{"compound": "NiAs-type barium oxide", "space_group": "P63/mmc, No. 194", "system": "carriers: electrons", "method": "PBEsol, with HSE06's band energies", "best-axis electron mobility from a full-matrix-element calculation [cm² V⁻¹ s⁻¹]": 40, "basal-plane electron mobility (tetragonal, trigonal or hexagonal crystal) [cm² V⁻¹ s⁻¹]": 35, "electron mobility μ_n parallel to c (tetragonal, trigonal or hexagonal symmetry) [cm² V⁻¹ s⁻¹]": 40, "electron mobility weighted by the density-of-states effective mass to the power 3/2 [cm² V⁻¹ s⁻¹]": 51, "electron transport relaxation time τ_e [fs]": 12, "abs(S) at n_e = 10¹⁸ cm⁻³ (same model) [μV K⁻¹]": 470}
{"compound": "ReSiB3As4", "space_group": "P3m1, No. 156", "method": "HSE", "theoretical electronic band gap [eV]": 0.9}
{"compound": "WTe2", "space_group": "P63/mmc", "system": "temperature: 600, bands: hse06, carriers: holes, doping: 19", "method": "AMSET without the carriers' screening of phonons (r2SCAN's bands fitted to HSE06's, with spin-orbit coupling)", "μ_p at 600 K from AMSET [cm² V⁻¹ s⁻¹]": 165, "hole mobility μ_h at 600 K along the second-highest-mobility axis (AMSET) [cm² V⁻¹ s⁻¹]": 194, "ratio of POP to total scattering rate for holes in the pristine crystal at T = 600 K [%]": 81, "polar optical phonon scattering rate of holes in the pure crystal at 600 K [per ps]": 12.4, "AMSET carrier mobility at a p-type doping level of 10¹⁹ cm⁻³ and T = 600 K [cm² V⁻¹ s⁻¹]": 82, "AMSET electrical conductivity at 600 K for a hole concentration of 10¹⁹ cm⁻³ [S/cm]": 131}
{"compound": "GaZnLiCs3Sb3", "space_group": "P-6, No. 174", "method": "HSE06+D3", "theoretical electronic band gap [eV]": 1.4}
{"compound": "Ga2MgGeN4", "space_group": "I-4, No. 82", "method": "r²SCAN", "crystal density [g cm⁻³]": 5.27, "energy relative to the most stable decomposition products [meV atom⁻¹]": 41, "atomisation energy per atom [eV atom⁻¹]": 4.46}
{"compound": "Ca2TeBr2", "space_group": "R3m", "method": "HSE06+D3", "cell volume per atom [Å^3/atom]": 31}
{"compound": "germanium phosphide (GeP)", "space_group": "P42/m, No. 84", "system": "(110) slab", "method": "r²SCAN", "VBM depth below vacuum [eV]": 5.7}
{"compound": "La2Ni2I", "space_group": "C2/m", "method": "r²SCAN", "magnetization M [μB per atom]": 0.0}
{"compound": "InGaAsP", "space_group": "Pmm2", "method": "r²SCAN", "formation energy per atom [eV atom⁻¹]": -0.4}
{"compound": "AlInLiGeSb", "space_group": "R3m, No. 160", "method": "r2SCAN+rVV10 with the gap of HSE06, with independent particles", "film extinction coefficient at 365 nm": 2.37, "optical constant n of the film at a wavelength of 365 nm": 4.31}
{"compound": "C-type yttrium oxide", "method": "HSE", "formation energy per atom [eV atom⁻¹]": -3.7, "observed": "formation enthalpy = -455.4 kcal/mol (cubic, 298 K)"}
{"compound": "In2CdAg", "space_group": "P4/mmm, No. 123", "method": "r²SCAN", "magnetization M [μB per atom]": 0.0}
{"compound": "AlKTe2", "space_group": "I-42d, No. 122", "method": "r2SCAN+rVV10", "crystal density [g cm⁻³]": 3.79, "energy relative to the most stable decomposition products [meV atom⁻¹]": 48, "atomisation energy per atom [eV atom⁻¹]": 3.32}
{"compound": "ScAgSe2", "space_group": "P-3m1, No. 164", "method": "r²SCAN", "crystal density [g cm⁻³]": 5.92, "energy relative to the most stable decomposition products [meV atom⁻¹]": 0, "atomisation energy per atom [eV atom⁻¹]": 4.27, "observed": "ScAgSe2 (orthorhombic, AgErSe2 type, P212121): density = 5.33 g/cm³ (X-ray density)"}
{"compound": "ThBe2GeN4", "space_group": "I-42m, No. 121", "method": "r²SCAN", "formation energy per atom [eV atom⁻¹]": -0.9}
{"compound": "MgPb4SeS4", "space_group": "P3m1, No. 156", "method": "r2SCAN+rVV10", "cell volume per atom [Å^3/atom]": 27}
{"compound": "PbIn3Ni4Zr4Li3", "space_group": "R3m, No. 160", "system": "temperature: 300, bands: hse06, carriers: electrons, doping: 19", "method": "r2SCAN's bands fitted to HSE06's (with spin-orbit coupling)", "E_CBM − E_VBM of the bands used (HSE06+SOC) [eV]": 0.68}
{"compound": "In3Ru", "space_group": "P42/mnm, No. 136", "system": "temperature: 300", "method": "Boltzmann equation in PET-MAD, on a structure that the potential relaxed and DFT didn't", "MLIP-BTE ⟨κ_lat⟩ at 300 K [W/(m K)]": 4.04, "BTE-calculated κ_latt in the direction of easiest heat flow at 300 K (ML interatomic potential) [W/(m K)]": 4.23, "lowest principal lattice thermal conductivity (LTC) at 300 K from a phonon BTE calculation with a machine learning potential (MLP) [W/(m K)]": 3.65, "lattice thermal conductivity anisotropy ratio κ_max/κ_min at 300 K (BTE, machine-learned potential)": 1.16, "average lattice thermal conductivity without isotope scattering at 300 K from the Boltzmann transport equation with a machine-learned interatomic potential [W/(m K)]": 4.05, "mean relative phonon linewidth at 300 K (BTE, machine-learning potential) [%]": 1.10, "observed": "thermal conductivity = 5.5 W/(m K) (300 K, less the electrons' part, lattice part)"}
{"compound": "tungstenite (tungsten disulfide)", "space_group": "P63/mmc, No. 194", "method": "HSE", "theoretical smallest direct band-gap energy E_g,dir [eV]": 2.28, "observed": "smallest direct gap = 1.97 eV (spectroscopic ellipsometry)"}
{"compound": "SnAl2Te", "space_group": "I-42d, No. 122", "method": "HSE", "cell volume per atom [Å^3/atom]": 30}
{"compound": "Li5Si3", "space_group": "R-3m", "system": "spin-orbit: if heavy", "method": "r²SCAN", "ω_log [meV]": 12.8, "intrinsic London penetration depth from r²SCAN, with any correction for spin-orbit coupling [nm]": 109, "coherence length ξ of the defect-free superconductor from r2SCAN, with any correction for spin-orbit interaction [nm]": 320, "r2SCAN pairing gap variation over the Fermi surface, with spin-orbit correction if any [%]": 96, "λ × mean-squared phonon energy from r2SCAN (SOC correction included, if any) [meV²]": 306}
{"compound": "Ag3AuSe2", "space_group": "I4132", "system": "(110) surface", "method": "r²SCAN", "VBM depth below vacuum [eV]": 4.9}
{"compound": "La4As2O4S5", "space_group": "P1", "system": "(01-1) surface", "method": "r2SCAN+rVV10", "surface energy per unit area [J/m²]": 0.7}
{"compound": "TaIrRbO6", "space_group": "P4122, No. 91", "method": "r²SCAN", "cell volume per atom [Å^3/atom]": 15}